Computed values

In₄Rb₂IClBr₄ (Cmmm, No. 65)
functional: r2SCAN0
volume: 39.1 Å³/atom

Mg₄SO₃ (Amm2, No. 38)
functional: MACE-MPA-0 (machine-learned potential)
volume: 15.1 Å³/atom

AlInIr₂ (P4/mmm, No. 123)
functional: DFT (PBEsol)
volume: 15.0 Å³/atom

GaAl₃Nb₄Zr₄ (Amm2, No. 38)
functional: DFT (PBEsol)
volume: 18.8 Å³/atom

Na2InBiCl6 (R3)
functional: DFT (PBEsol)
volume: 28.8 Å³/atom

Zn₂SrF₆ (C2/m, No. 12)
functional: DFT (r2SCAN)
volume: 14.6 Å³/atom

hexagonal close-packed Ba, starting from the Cmcm structure
functional: PET-OMAD-S (machine-learned potential)
volume: 58.3 Å³/atom
measured: Ba (Im-3m): volume 62.50 Å³/atom (5 K, diffraction)

BiBa₄Sb₃O₁₀ (P1, No. 1)
functional: DFT (PBEsol)
volume: 17.8 Å³/atom

AlAg (Cmme, No. 67)
functional: PET-OMAD-S (machine-learned potential)
volume: 16.1 Å³/atom
measured: AlAg (R-3m): volume 17.18 Å³/atom (diffraction)

Al₃GaN₄ (Amm2, No. 38)
functional: vdW-DF3-opt1
volume: 10.8 Å³/atom

TaPt2S3Se3 (P3m1), -2.4% uniaxial strain along [1-100]
functional: r2SCAN+D3(BJ)
volume: 20.5 Å³/atom

CuNb₂ (Fmmm, No. 69)
functional: SevenNet-0 (machine-learned potential)
volume: 16.3 Å³/atom

NiInLa₂B₂N₂ (P4̄m2, No. 115)
functional: DFT (PBEsol)
volume: 14.2 Å³/atom

TcBa₂H₇ (Cm, No. 8)
functional: vdW-DF-cx
volume: 13.9 Å³/atom

Zn3CdAs4O14 (P1)
functional: DFT (r2SCAN)
volume: 12.3 Å³/atom

InZnZr₂ (Cmmm, No. 65)
functional: revTPSS
volume: 19.6 Å³/atom

AlGaN₂ (P4/mmm, No. 123)
functional: PET-MAD-S 1.6+D3(BJ) (machine-learned potential)
volume: 8.7 Å³/atom

MgLiKTe₂ (P3m1, No. 156)
functional: DFT (PBEsol)
volume: 30.8 Å³/atom

LuScZnIn (I4/mmm), -1.5% biaxial strain in the (110) plane
functional: DFT (PBEsol)
volume: 20.6 Å³/atom

PdTe₂ (Pnnm, No. 58)
functional: DFT (PBEsol)
volume: 24.9 Å³/atom
measured: PdTe2 (P-3m1): volume 23.90 Å³/atom (113 K, diffraction)

NaLiNb2O4 (P-6m2), 2 + 2 superlattice
functional: DFT (PBEsol)
volume: 10.1 Å³/atom

BaCa2MgSi2O8 (P-3)
functional: DFT (PBEsol)
volume: 12.3 Å³/atom
measured: volume 12.38 Å³/atom (diffraction)

Al₃Co₂Ru (P4/mmm, No. 123)
functional: DFT (r2SCAN)
volume: 12.0 Å³/atom

Al₂InZn₂ (I4/mmm, No. 139)
functional: DFT (r2SCAN)
volume: 18.3 Å³/atom